With WC, we obtain for tetragonal Au1 Ir2 (space group #139) (lattice parameters set to Ir₂Pt values) an electronic DOS in a window of about ±0.2 eV centered on the Fermi energy of 1.020 states/eV per atom and a mean carrier speed at the Fermi energy of 4.082 10⁵ m/s. Calculations on RaCaSe2 (space group R-3m) with HSE06 hybrid DFT yield a theoretical band gap E_g of 2.80 eV. Calculations on tetragonal Al2 As2 In1 P1 (space group #119) with DFT (PBEsol) yield an E_form of -0.37 eV per atom. With HSE06 hybrid DFT, we obtain for tetragonal Al5 As1 P2 Sb2 (space group #119) a theoretical band gap E_g of 1.43 eV. Calculations on trigonal Ge1 Si9 Sn2 (space group #156) with r2SCAN meta-GGA yield a length of lattice vector a of 3.967 Å, a c-axis length of 19.81 Å, a mass per unit volume of 3.462 g/cm^3, a ⟨d_NN⟩ of 2.407 Å, a minimum first-shell coordination distance d_min of Sn of 2.511 Å and a maximum first-shell bond length around tin of 2.602 Å. With r2SCAN meta-GGA, we obtain for orthorhombic Cs1 H1 Se1 (space group #40) an atomic volume of 33.7 Å³/atom. With r2SCAN+rVV10, we obtain for tetragonal As2 Cr3 O2 Sr2 (space group #119) (at 12 GPa) an electronic DOS in a window of about ±0.2 eV centered on the Fermi energy of 0.223 states/eV per atom, a near-E_F spin polarization of 2.55 % and a largest local spin magnetic moment μ_spin of 3.128 μB. Measurements on As2 Cr3 O2 Sr2 (I4/mmm) at ambient pressure find an ordered moment of 3.34 μB (for Cr, neutron powder diffraction). With rSCAN, we obtain for Li2LaBiSeS3 (space group Pm) (remark: doubtful: it includes the strain energy of another functional's geometry) an E_form of -1.45 eV per atom. Calculations on Rh2CoAl3 (space group P4/mmm) with HISS (remark: without LO-TO splitting) yield a maximum zone-center phonon frequency (no LO-TO splitting) of 406 cm^-1. With r2SCAN meta-GGA, we obtain for Pt2SSe (space group P-4m2) a theoretical band gap E_g of 0.44 eV. With DD-PBE0, we obtain for TlNaS (space group P4/nmm) a theoretical band gap E_g of 1.97 eV. With evGW0@r2SCAN, we obtain for tetragonal Al1 Ga1 In2 Se4 (space group #121) (lattice parameters set to In₂AlGaTe₄ values) a theoretical min. direct gap of 1.161 eV.